Computed values

HfZrC2 (R-3m) | DFT-PBE | average volume per atom 12.7 Å^3/atom
Ge5Si (P3m1), -1% biaxial strain in the (0001) plane | Tersoff (force field) | average volume per atom 21.8 Å^3/atom
tetragonal BaCdPF (P4/nmm) | WC | average volume per atom 21.5 Å^3/atom
tetragonal Sr<sub>2</sub>TiPbO<sub>6</sub> (I4/m) | DFT-PBEsol | average volume per atom 13.2 Å^3/atom
tetragonal Cd<sub>4</sub>SSe<sub>3</sub> (P4/mmm) | rev-vdW-DF2 | average volume per atom 22.3 Å^3/atom
monoclinic Sn<sub>2</sub>Si<sub>4</sub>CGe<sub>5</sub> (Cm) | DFT-PBE | average volume per atom 22.0 Å^3/atom
quartz-type BAsO4 (P3121) | DFT (r2SCAN) | average volume per atom 10.4 Å^3/atom; vs observed: volume 10.25 Å³/atom (diffraction)
cubic BaF<sub>2</sub>, under biaxial strain of -1% in the (110) plane | DFT-PBE | average volume per atom 20.4 Å^3/atom; vs observed: unstrained BaF2 (Fm-3m): volume 19.86 Å³/atom (diffraction)
monoclinic Bi<sub>3</sub>SbTe<sub>6</sub> (Pm), under biaxial strain of +1.5% in the (001) plane | GFN1-xTB (tight binding) | average volume per atom 30.6 Å^3/atom
Zn4S5F3 (Imm2) | DFT-PBE | average volume per atom 19.4 Å^3/atom
orthorhombic Fe<sub>4</sub>Co<sub>2</sub>PtNi (Amm2), -3.6% uniaxial deformation along [100] | PET-OMat-S (machine-learned potential) (remark: doubtful: it relaxed to a cell whose proportions differ from the given one's by over 8%) | average volume per atom 12.0 Å^3/atom
tetragonal Ge<sub>5</sub>Sn (I-4m2) | DFT-PBE | average volume per atom 25.9 Å^3/atom
HfZr2TiO8 (P-42m) | PET-OMat-S+D3(BJ) (machine-learned potential) | average volume per atom 10.9 Å^3/atom
orthorhombic SrHfO<sub>3</sub> (Cmcm) | PET-OMat-S (machine-learned potential) | average volume per atom 13.9 Å^3/atom
orthorhombic TiNbO<sub>4</sub> (Cmmm), at a pressure of 4 GPa | CHGNet 0.3.0 (machine-learned potential) | average volume per atom 11.3 Å^3/atom
monoclinic Sc<sub>2</sub>TaNbO<sub>8</sub> (P2) | DFT-PBE | average volume per atom 11.9 Å^3/atom
orthorhombic W<sub>2</sub>MoO<sub>9</sub> (Cmmm) | DFT-PBEsol | average volume per atom 15.0 Å^3/atom
cubic ZrO2 (Fm-3m), at 5 GPa | DFT-PBE | average volume per atom 10.9 Å^3/atom; vs observed: ZrO2 (Fm-3m) at ambient pressure: volume 10.99 Å³/atom (diffraction)
orthorhombic TiSi<sub>2</sub>O<sub>6</sub> (C222) | PET-OMat-S (machine-learned potential) | average volume per atom 16.0 Å^3/atom
tetragonal BaLa<sub>2</sub>Fe<sub>2</sub>O<sub>7</sub> (I4/mmm) | PBE+U | average volume per atom 13.7 Å^3/atom
tetragonal Ce<sub>4</sub>MnFe<sub>3</sub>Si<sub>4</sub> (P-4m2) | DFT-PBEsol | average volume per atom 17.6 Å^3/atom
cubic Li<sub>2</sub>AuGe (F-43m), at a pressure of 1.5 GPa | DFT-PBEsol | average volume per atom 14.2 Å^3/atom; vs observed: Li2AuGe (F-43m) at ambient pressure: volume 14.68 Å³/atom (diffraction)
θ-TaN, under biaxial strain of -1% in the (0001) plane | MACE-MPA-0 (machine-learned potential) | average volume per atom 10.7 Å^3/atom; vs observed: unstrained TaN (P-6m2): volume 10.78 Å³/atom (diffraction)
rhombohedral GeS (R3m) | DFT (LDA) | average volume per atom 18.9 Å^3/atom; vs observed: GeS (Pnma): volume 20.48 Å³/atom (diffraction)